Computed values

Task: estimate the r2SCAN+rVV10 result for SrCaBi [I4/mmm].
Answer: volume 35.6 Å³ per atom

Q: What does evGW0 give for the barium mercury tin sulfide BaHgSnS4 [Ama2]?
A: The calculated band gap is 3.39 eV.
As measured, it has a band gap of 2.77 eV (powder).

Q: What does DFT-r2SCAN give for the cesium magnesium fluoride CsMgF3 [P6_3/mmc]?
A: The volume is 17.8 Å³ per atom.

Q: What does r2SCAN+rVV10 give for La2In2Bi intermetallic [P6_3/mmc]?
A: The calculated band gap is 0.00 eV.

Task: estimate the derived from a calculation of effective masses (r2SCAN on HSE06+D3's structure, without spin-orbit coupling) result for CdInGaS4 [R3m].
Answer: mean electron mass within the layers in r2SCAN 0.18 mₑ

Q: What does G0W0 with spin-orbit coupling give for Cd5Te4Cl2 [C2/c]?
A: The calculated band gap is 1.90 eV.

Q: What does DFT-HSE06 give for the magnesium osmium hydride Mg3OsH8 [C2]?
A: The calculated band gap is 4.98 eV.

Q: What does DFT-r2SCAN give for the strontium mercury silicide Sr6Hg4Si [P4/mmm]?
A: The formation energy is -0.51 eV per atom.

Q: What does r2SCAN+rVV10 give for rock-salt AgBr [Fm-3m]?
A: The hole mass in the heaviest direction is 0.66 mₑ, the holes' distance to the next band at their edge is 0.00 eV, the electrons' least distance to the next band, among the states near their edge is 5.00 eV, the holes' least distance to the next band, among the states near their edge is 0.00 eV, the greatest mass of either carrier in any direction is 0.66 mₑ and the greater of the two carriers' density-of-states masses is 5.19 mₑ.
In experiments on it, the hole mass is 0.79 m_e (single crystal, polaron mass; one of two values from band anisotropy, cyclotron resonance).

Task: estimate the DFT-r2SCAN result for Hf2WRe2Os [P4/mmm].
Answer: calculated band gap 0.00 eV

Task: estimate the DFT-r2SCAN result for the strontium magnesium zinc phosphide SrMgZn4P4 [C2/m].
Answer: density 4.34 g/cm³, energy above competing phases 28 meV/atom and cohesive energy 2.93 eV/atom

Q: What does r2SCAN+rVV10 give for the manganese tin sulfide Mn2SnS3 [P-3m1]?
A: The density-of-states mass of the electrons is 4.98 mₑ, the electron mass in the lightest direction is 0.93 mₑ, the electron mass in the heaviest direction is 2.21 mₑ, the electrons' distance to the next band at their edge is 0.17 eV, the density-of-states mass of the holes is 1.60 mₑ and the hole mass in the lightest direction is 0.28 mₑ.

Task: estimate the r2SCAN+rVV10 result for LaLuAg2Te4 [Cmm2].
Answer: formation energy -1.07 eV per atom

Task: estimate the DFT (LDA) result for PdSb3As3P [Pm-3m].
Answer: formation energy 0.03 eV per atom

Task: estimate the DFT-r2SCAN result for the barium indium molybdenum oxide Ba3In2MoO9 [P-3m1].
Answer: volume 14.4 Å³ per atom

Q: What does rev-vdW-DF2 give for Cu3AlO2 [P-3m1]?
A: The formation energy is -1.39 eV per atom.